First-principles data

Q: What does DFT-r2SCAN give for La3Ag3Al2 (Cmcm)?
A: The total magnetic moment per atom is 0.00 Bohr magnetons per atom.

Q: What does derived from diffusion Monte Carlo on cohesion (with LDA's fixed nodes) and from the RPA on formation and cohesion (on r²SCAN's orbitals) give for Si2B11P (Cmc21)?
A: The cohesive-energy deficit in the random-phase approximation (RPA) is 0.38 eV/atom.

Task: estimate the DFT-r2SCAN result for BiMoO4 (C2/c).
Answer: modulus of elasticity in shear 66 GPa and Young modulus 162 GPa

Task: estimate the DFT-r2SCAN result for InTi2Se4 (Fd-3m).
Answer: D_calc 5.19 g cm⁻³, energy relative to competing phases 73 meV per atom, cohesive energy of the solid 4.22 eV/atom and electronic DOS g(EF) 0.31 per eV per atom

Q: What does DFT-r2SCAN give for SmAgUO5 (P21/c) (remark: 4f levels left out)?
A: The calculated smallest direct band-gap energy Eg,dir is 1.63 eV.

Task: estimate the DFT-r2SCAN result for CsCl-type RhIn (Pm-3m).
Answer: calculated band gap 0.00 eV

Q: What does DFT-r2SCAN give for Ga7B3 (P-3)?
A: The mean atomic volume is 14.9 Å3/atom.

Task: estimate the r²SCAN+U result for ZnCo2HfO6 (Pna21).
Answer: D_calc 7.42 g cm⁻³

Task: estimate the DFT-r2SCAN result for the (02-21) surface of Ni8Be3AlSi4 (R3) (no spin).
Answer: E_surf 2.25 J/m2

Task: estimate the DFT-r2SCAN result for Cr7N (C2/m).
Answer: mean atomic volume 12.4 Å3/atom

Task: estimate the r²SCAN+rVV10 result for TaWS5 (P21/m) (no spin).
Answer: D_calc 6.45 g cm⁻³, cohesive energy of the solid 5.50 eV/atom and electronic DOS g(EF) 0.03 per eV per atom

Q: What does DFT-r2SCAN give for MgCo2Be8Si (R3m)?
A: The bulk modulus is 149 GPa.

Task: estimate the DFT-r2SCAN result for W2Ni3B (P63/mmc).
Answer: mean atomic volume 11.2 Å3/atom

Q: What does DFT-r2SCAN give for ZrMo2O5 (C2/m)?
A: The enthalpy of formation is -2.43 eV/atom.

Q: What does r²SCANh give for MgAl2Se4 (Pm)?
A: The enthalpy of formation is -1.15 eV/atom.

Q: What does r²SCAN+U give for Bi2UO6 (P-3m1)?
A: The modulus of elasticity in shear is 54 GPa and the Young modulus is 145 GPa.

Experimentally, Ba3Nb2O8 (R-3m) has a volume of 17.29 Å³/atom (diffraction).
Q: What does DFT-r2SCAN give for palmierite-type Ba3Nb2O8?
A: The mean atomic volume is 17.4 Å3/atom.

Q: What does r²SCAN+rVV10 give for the iron diselenide(111) surface (Pa-3) (no spin)?
A: The E_surf is 1.48 J/m2.

Task: estimate the DFT-r2SCAN result for Sc2SbAs (R-3m).
Answer: bulk modulus 80 GPa

Task: estimate the DFT-HSE06 result for Cd3AsI3 (R3m).
Answer: calculated band gap 2.16 eV

Task: estimate the DFT-HSE06 result for Y2Zr2O2N2I3F (C2/m).
Answer: calculated smallest direct band-gap energy Eg,dir 2.45 eV and calculated electronic band gap Eg with SOC included 2.18 eV

Q: What does DFT-r2SCAN give for the ilmenite-type CuVO3(10-11) surface (R-3)?
A: The E_surf is 0.78 J/m2.

Q: What does r²SCAN+rVV10 give for magnesium selenite (P21/m)?
A: The total magnetic moment per atom is 0.00 Bohr magnetons per atom.

Task: estimate the r²SCAN+rVV10 result for Ca2Bi2(PO4)3Cl (P1).
Answer: D_calc 4.45 g cm⁻³, energy relative to competing phases 68 meV per atom and cohesive energy of the solid 5.27 eV/atom